At the PET-OMAD-S+D3(BJ) (machine-learned potential) level, MgZn3O4 [#8] shows an average volume per atom of 11.6 A^3/atom.

At the PBE level, NaLi3Cl4 [#221] shows an average volume per atom of 18.9 A^3/atom.

At the r²SCAN level, V2AlB2 [#65] shows an average volume per atom of 10.2 A^3/atom.

According to PET-OMAD-S+D3(BJ) (machine-learned potential), rock-salt ScN [Fm-3m] has an average volume per atom of 10.8 A^3/atom. In the lab, it shows a volume of 10.94 Å³/atom (diffraction).

At the PET-OMat-S (machine-learned potential) level, LiPd2Sn [#225] shows an average volume per atom of 16.0 A^3/atom. Experiment gives LiPd2Sn (Fm-3m) a volume of 15.36 Å³/atom (diffraction).

At the MACE-MPA-0 (machine-learned potential) level, In2GaP3 [P3m1] shows an average volume per atom of 24.8 A^3/atom.

At the PET-OMat-S+D3(BJ) (machine-learned potential) level, Ag4AlGa3Se4Te4 [#5] shows an average volume per atom of 27.3 A^3/atom.

At the EAM (force field) level, Au5Ag [C2/m] shows an average volume per atom of 16.9 A^3/atom.

At the LDA level, Al2AsSb [#160] shows an average volume per atom of 25.3 A^3/atom.

At the PBE+D3(BJ) level, NbMoS4 [#8] shows an average volume per atom of 17.7 A^3/atom.

At the PBEsol level, In2SbAs [#115] shows an average volume per atom of 31.1 A^3/atom.

At the PBE level, B19 TiPt [Pmma] shows an average volume per atom of 15.7 A^3/atom. Measurements on TiPt (Pm-3m) find a volume of 16.26 Å³/atom (diffraction).

At the PBEsol level, CdZnO2 [#156] shows an average volume per atom of 13.9 A^3/atom.

At the PBEsol level, RuNiGe2 [#4] shows an average volume per atom of 13.2 A^3/atom.

At the PBE level, Nb2W2Mo [#12] shows an average volume per atom of 16.7 A^3/atom.

At the PBE level, Zr3NbTi4Si8 [Pmm2] shows an average volume per atom of 16.1 A^3/atom.

According to PBEsol, Sc2InN3 [#12] has an average volume per atom of 11.6 A^3/atom.

According to PBEsol, IrCoGeSi [P21] has an average volume per atom of 12.7 A^3/atom.

At the PBE level, YScP2O8 [#119] shows an average volume per atom of 11.5 A^3/atom.

At the PBEsol level, KRbHfCl6 [#216] shows an average volume per atom of 27.3 A^3/atom.

At the PET-OMAD-S (machine-learned potential) level, zirconium monotelluride [#187] shows an average volume per atom of 23.4 A^3/atom. Measurements on it find a volume of 23.68 Å³/atom (diffraction).

At the r²SCAN level, Al4P2AsSb [Pm] shows an average volume per atom of 23.2 A^3/atom.

At the PBEsol level, germanium nitride [#220] shows an average volume per atom of 11.3 A^3/atom.

According to PBE, diamond-cubic germanium [#227] has an average volume per atom of 24.0 A^3/atom. Experiment gives it a volume of 22.63 Å³/atom (298 K, diffraction).

At the PBEsol level, LuSc2N3 [#164] shows an average volume per atom of 11.8 A^3/atom.

At the PBE level, tantalum(V) nitride [#63] shows an average volume per atom of 13.0 A^3/atom. Experimentally, it has a volume of 12.73 Å³/atom (diffraction).

At the PET-OMat-S (machine-learned potential) level, MnFeNi [#107] (remark: not the ground state) shows an average volume per atom of 11.3 A^3/atom.

According to PBEsol, WMoN [#109] has an average volume per atom of 11.9 A^3/atom.

At the PBE level, Sn3Ge6Se2S4Te3 [#8] shows an average volume per atom of 25.8 A^3/atom.

At the EAM (force field) level, Co4Pt3Cu5 [Pmm2] shows an average volume per atom of 12.0 A^3/atom.

At the PET-OMAD-S+D3(BJ) (machine-learned potential) level, silicon diselenide [#72] shows an average volume per atom of 24.6 A^3/atom. In the lab, it shows a volume of 28.28 Å³/atom (diffraction).

At the SevenNet-0 (machine-learned potential) level, tantalum diantimonide [#12] shows an average volume per atom of 23.1 A^3/atom.